DFT results

Formula, Space group, Case, experiment, Method, Remark, Result
Ba2Sn, Pnma, "(010) surface, 8.5 Å film", -, MACE-MPA-0 (machine-learned potential), -, surface energy 0.41 J m⁻²
TiSnS4, #12, "Ga substituting for Ti, with 16.7% gallium", -, PBE+D3(BJ), doubtful, density of states within about 0.4 eV of the Fermi energy 0.228 states/eV per atom
Pd3Li, Pm-3m, "(111) surface, 4.5 Å film", -, r²SCAN, doubtful: it includes the strain energy of another functional's geometry, surface energy 1.36 J m⁻²
HfZrS4, #164, "neutral missing S atom (site 4 of 4), 36-atom simulation cell", -, PBE+D3(BJ), -, mean outward displacement of first-shell atoms from the defect site 0.318 Å; largest atomic shift in the host crystal 0.338 Å
HfTiTe4, #12, -, -, optB88-vdW, -, theoretical band gap 0.00 eV
aluminium oxide (Al2O3), #148, -, Al2O3 (phase not stated): band gap = 8.7 eV, BLYP+D3(BJ), -, theoretical band gap 6.15 eV
Janus SnSSe, #156, "ultrathin sheet, 2L", -, PBE+D3(BJ), doubtful, CBM depth below vacuum 5.54 eV
cubic rubidium hexabromostannate, -, -, -, PET-MAD-S 1.6 (machine-learned potential), -, volume per atom 34.2 Å3/atom
MgCdS2 (11-20) surface, #160, 8.1 Å slab, -, r²SCAN, -, theoretical band gap 2.90 eV
CrB-type calcium monosilicide (001) surface, -, 7.7 Å slab, -, r²SCAN, -, density of states within about 0.2 eV of the Fermi energy 0.445 states/eV per atom
MnNiO2, P4/mmm, "(110) surface, 4.4 Å film", -, PET-OMat-S (machine-learned potential), not the ground state, surface energy 0.62 J m⁻²
CaCo2As2, #139, "Cu substituting for Co, substituted fraction x = 1/10", -, r²SCAN, -, "a-axis length 4.009 Å; length of lattice vector c 10.20 Å; ⟨dNN⟩ (dopant site, 4-fold coordination) 2.426 Å; atomic volume change ΔΩ/Ω0 0.899 %"
TiMoN2, #187, -, -, PBE, -, density of states within about 0.4 eV of the Fermi energy 0.504 states/eV per atom
InGa2N3, P3m1, "Cd substituting for In (site 1 of 2), 1 in 6", -, PBEsol, -, "a-axis length 3.281 Å; length of lattice vector c 16.33 Å; ⟨dNN⟩ (dopant site, 4-fold coordination) 2.163 Å; atomic volume change ΔΩ/Ω0 -0.039 %"
HfZr, -, "(11-20) film, about 10 Å thick", -, PBEsol, doubtful, density of states within about 0.2 eV of the Fermi energy 0.910 states/eV per atom
zinc-blende SiGe, #216, -, "Si0.5Ge0.5 (alloy, amorphous): optical gap = 1.43 eV (film, hydrogenated a-Si,Ge:H, about 50 at.% Ge, magnetron sputtered, Tauc plot)", rSCAN, -, theoretical band gap 0.82 eV
layered Li2MnO3, C2/m, -, "ordered moment = 2.29 μB (for Mn, roughly, at 10 K, by neutron diffraction, on a single crystal)", LDA+U, -, largest atomic spin magnetic moment 2.963 Bohr magnetons
Hf2TiVO8, #10, "neutral missing O atom (next to 2 Hf and 1 Ti), 24-atom simulation cell", -, PBEsol, -, mean outward displacement of first-shell atoms from the defect site 0.088 Å; largest atomic shift in the host crystal 0.175 Å
SnSiO4, #31, -, -, PBEsol, -, total (electronic + ionic) dielectric constant 12.9
CdZnCl4, #12, "ultrathin sheet, 2L", -, revPBE+D3(BJ), -, ionisation energy 7.74 eV
silicon (Si), #206, "(110) slab, H-capped slab of thickness 9.4 Å", -, RPBE, -, CBM depth below vacuum 3.92 eV
TaNbC2 (11-20) surface, #187, 9.2 Å slab, -, r²SCAN, -, density of states within about 0.2 eV of the Fermi energy 0.311 states/eV per atom
w-boron nitride (11-20) surface, -, 6.4 Å slab, -, PBE, -, ionisation energy 6.47 eV
InAlO3 (11-20) surface, #160, 6.6 Å slab, -, HSEsol, -, ionisation energy 7.57 eV
wurtzite cadmium telluride (10-10) surface, -, 8.1 Å slab, "CdTe (P63mc): band gap = 1.47 eV (film, UV-Vis absorption)", PBE0@PBE, -, theoretical band gap 2.72 eV
HfTa2Si6 (001) surface, #21, 19.9 Å slab, -, PBE, -, work function Φ 4.15 eV
δ-hafnium mononitride, -, -, -, r²SCAN, -, density of states within about 0.4 eV of the Fermi energy 0.295 states/eV per atom
TiGeSi (100) surface, #43, 3.7 Å slab, -, PBEsol, -, work function Φ 3.99 eV
CuPt-ordered Ga2PAs (11-20) surface, -, 7.8 Å slab, -, LDA, -, ionisation energy 5.35 eV
BGaAlP3 (010) surface, #44, 7.2 Å slab, -, PBEsol, -, ionisation energy 5.01 eV
CdMgZn2O4, #38, -, -, PBE0, doubtful: it includes the strain energy of another functional's geometry, excess enthalpy over a mechanical mixture of Amm2 CdZn3O4 and Amm2 CdMg3O4 -2.752 meV/atom
Ag2Cr3Se4S2Te, #143, -, -, WC, -, density of states within about 0.4 eV of the Fermi energy 0.460 states/eV per atom; spin polarization ratio near the Fermi energy 69.14 %; largest atomic spin magnetic moment 0.684 Bohr magnetons